Sn3GeS4, sheet
functional: GGA-PBE
mean nearest-neighbor separation: 2.631 Å
thickness between the outermost atoms: 2.430 Å
lattice parameter along the a axis: 6.848 Å
mean S-site bond distance (CN = 4): 2.686 Å

PdPbF4 (#140)
functional: revPBE
remark: doubtful
hole effective mass m_h* harmonically averaged over directions: 5.186 m₀

Sn2Cu3Ag3 (#25)
functional: GGA-PBE
mean atomic volume: 17.1 Å^3/atom

WTa2Ge2Si4 (C2)
functional: GGA-PBE
N(E) within ~0.2 eV of E_F: 0.308 states/eV per atom

Sn2Ge2S3Se3 (C2/m)
functional: rev-vdW-DF2
theoretical band-gap energy: 0.00 eV

W3MoB8 (P3m1), -0.8% uniaxial strain along [0001]
functional: MACE-MPA-0 (machine-learned potential)
energy difference ΔE with respect to the unstrained lattice: 0.922 meV atom⁻¹
stress along the uniaxial loading direction (positive for tension): -3.999 GPa

hafnium oxide (#137)
functional: GGA-PBE
theoretical direct gap E_g,dir: 4.840 eV
measured: HfO2 (phase not stated): smallest direct gap 5.9 eV

GeSnO2 (P4mm)
functional: SevenNet-l3i5 (machine-learned potential)
remark: doubtful: it includes the strain energy of another functional's geometry
ΔH_f: -1.13 eV atom⁻¹

IrLaGe3 (#107), pressure: 4 GPa
functional: r²SCAN
remark: without LO-TO splitting
highest phonon wavenumber at q = 0 (without LO–TO splitting): 265 cm^-1

Mn2Ba2Sb2O (#194), +1% (0001) biaxial strain
functional: GGA-PBEsol
lattice parameter along the a axis: 4.692 Å
cell parameter along the c axis: 19.48 Å
ρ: 5.758 g cm⁻³
mean nearest-neighbor separation: 2.530 Å
shortest Ba–neighbor distance in the first coordination shell: 2.709 Å
maximum first-shell bond length around barium: 3.507 Å
measured: unstrained Mn2Ba2Sb2O (P63/mmc): a = 4.71, c = 20.04 Å (diffraction)

yttrium orthoaluminate (#155), pressure: 4 GPa
functional: GGA-PBEsol
static dielectric constant κ: 17.5
measured: YAlO3 (orthorhombic, Pnma) at ambient pressure: static permittivity 16 (at 1 MHz)

MnPd (#123)
functional: BLYP
total magnetic moment per atom: 0.00 μ_B/atom

trigonal selenium, uniaxial strain ε = -0.75% along [11-20]
functional: r2SCAN+rVV10
remark: doubtful: it relaxed to a cell whose proportions differ from the given one's by over 8%
min. optical phonon freq. at Γ (imag. as negative): 109.4 cm^-1

pyrochlore lutetium stannate
functional: GGA-PBEsol
ΔH_f: -2.72 eV atom⁻¹

Ti2NiS2Se2 (#8), uniaxial strain ε = -3% along [100]
functional: GGA-PBEsol
lattice parameter along the a axis: 12.44 Å
b lattice parameter: 3.442 Å
cell parameter along the c axis: 5.928 Å
ρ: 5.511 g cm⁻³
mean nearest-neighbor separation: 2.378 Å
shortest S–neighbor distance in the first coordination shell: 2.290 Å

CsCl-type CsBr (Pm-3m)
functional: PET-OMat-S (machine-learned potential)
mean atomic volume: 42.4 Å^3/atom

Ti3Zr2N5 (#12)
functional: r²SCAN
N(E) within ~0.2 eV of E_F: 0.403 states/eV per atom

rock-salt gallium arsenide (#225)
functional: GGA-PBE
ρ: 6.128 g cm⁻³
mean nearest-neighbor separation: 2.696 Å
lattice parameter along the a axis: 5.392 Å
minimum Ga–neighbor distance d_min: 2.696 Å
measured: GaAs (zincblende, F-43m): density 5.316 g/cm³ (300 K)

ZnHg (#187)
functional: GGA-PBEsol
N(E) within ~0.2 eV of E_F: 0.307 states/eV per atom

Mo2Nb (#164)
functional: MACE-MPA-0 (machine-learned potential)
min. optical phonon freq. at Γ (imag. as negative): 187.1 cm^-1

titanium nitride, uniaxial strain ε = +3% along [001]
functional: r²SCAN
mean atomic volume: 9.7 Å^3/atom
measured: unstrained TiN (Fm-3m): volume 9.51 Å³/atom (diffraction)

Zn5CdO6 (#156)
functional: WC
mean atomic volume: 12.4 Å^3/atom

TiHfPb3O7 (#107)
functional: MACE-MPA-0 (machine-learned potential)
mean atomic volume: 14.7 Å^3/atom

ScCu2GaO4 (P-3m1), +1.6% uniaxial strain along [0001], other dimensions held
functional: HSE
theoretical direct gap E_g,dir: 3.537 eV